Calculated properties

- rhombohedral CsO3Br (space group R3m): SevenNet-0 (machine-learned potential) volume 21.7 Å³ per atom
- hexagonal CoSnO2 (space group P6_3/mmc), with the lattice vectors of CrSnO2: BLYP DOS within ~0.2 eV of E_F 0.169 states/eV per atom
- tetragonal LaNbS4 (space group I4_1/a): PBEsol+DMFT largest screened d-shell local moment in the paramagnetic phase 0.000 μB, highest instantaneous on-site magnetic moment of the d electrons 1.641 μB
- tetragonal Cs2MgI2Cl2 (space group I4/mmm), -0.75% strain applied along the [100] axis: GGA-PBEsol E_strained − E_unstrained 0.158 meV per atom, longitudinal stress in uniaxial tension (+) or compression (−) -0.171 GPa
- trigonal Ca2SrO3 (space group P-3m1): GGA-PBEsol (remark: without LO-TO splitting) highest optical phonon frequency at Γ 492 cm^-1
- orthorhombic BaTiMnBi2O (space group Pmmm): AM05+U DOS within ~0.2 eV of E_F 0.394 states/eV per atom, spin polarisation in the vicinity of the Fermi level 36.51 %, maximum local spin moment 4.309 μB
- hexagonal NbNi2 (space group P6/mmm), pressure: 12 GPa: GGA-PBEsol volume 12.1 Å³ per atom
- tetragonal TlF (space group P4/nmm): vdW-DF3-opt2 volume 21.3 Å³ per atom [lab value: volume 21.91 Å³/atom (diffraction)]
- KAlS2 (space group R-3m): SOGGA formation enthalpy -1.17 eV atom⁻¹
- Ta3NbAs2P2 (space group Cm): GGA-PBEsol shear sound speed (polycrystalline) 3.165 km/s, Θ_D (elastic) 413.9 K
- orthorhombic TaNb2N5 (space group Cmc2_1): AM05 theoretical band gap E_g 0.82 eV
- La3Al4Ge2 (space group P-62m): GGA-PBEsol bulk modulus K 73 GPa